First-principles data

intermetallic Ti₃Nb₅ (Im3̄m) by GGA-PBE -> mass per unit volume 7.15 g cm⁻³, ΔE vs. competing phases 51 meV per atom, cohesive energy per atom 6.30 eV/atom, electronic density of states at the Fermi level N(EF) 1.87 per eV per atom
Ba₂CaB₂O₆ (C2/m) by r²SCAN -> mass per unit volume 4.70 g cm⁻³, ΔE vs. competing phases -35 meV per atom, cohesive energy per atom 6.33 eV/atom
NaMoO₆I (P2₁2₁2) by r2SCAN+rVV10 -> mass per unit volume 4.56 g cm⁻³, ΔE vs. competing phases 21 meV per atom, cohesive energy per atom 4.33 eV/atom
thallium lanthanum selenide (TlLaSe₂) (R3̄m) by r2SCAN+rVV10 -> G-modulus 22 GPa, elastic modulus 55 GPa
rubidium tantalum fluoride (RbTaF₆) (Cmcm) by GGA-PBE -> theoretical direct gap Eg^dir 6.54 eV
GaAlO3 (R-3) by GGA-PBE -> ΔHf -2.38 eV/atom
yttrium platinum arsenide (Y₄Pt₃As₄) (Imm2) by GGA-PBE -> mass per unit volume 8.66 g cm⁻³, ΔE vs. competing phases 65 meV per atom, cohesive energy per atom 5.34 eV/atom, electronic density of states at the Fermi level N(EF) 0.24 per eV per atom
potassium gold sulfide (K₂Au₄S₃) (I4̄2m) by r²SCAN -> net spin moment 0.00 μB/atom
MgIn2Se4 (I-4) by an optimally tuned hybrid with spin-orbit coupling -> theoretical band-gap energy 2.68 eV
MnSeO₃ (Cc) by r2SCAN+U -> cell volume per atom 13.1 Å³ per atom; vs lab value: MnSeO3 (P21/c): volume = 14.76 Å³/atom (293 K, diffraction)
ordered Rb₀.₅Na₀.₅InTe₂ (P4/mcc) by HSE -> theoretical direct gap Eg^dir 1.67 eV
L10 ZnNi by r²SCAN -> cohesive energy per atom 3.31 eV/atom, electronic density of states at the Fermi level N(EF) 0.45 per eV per atom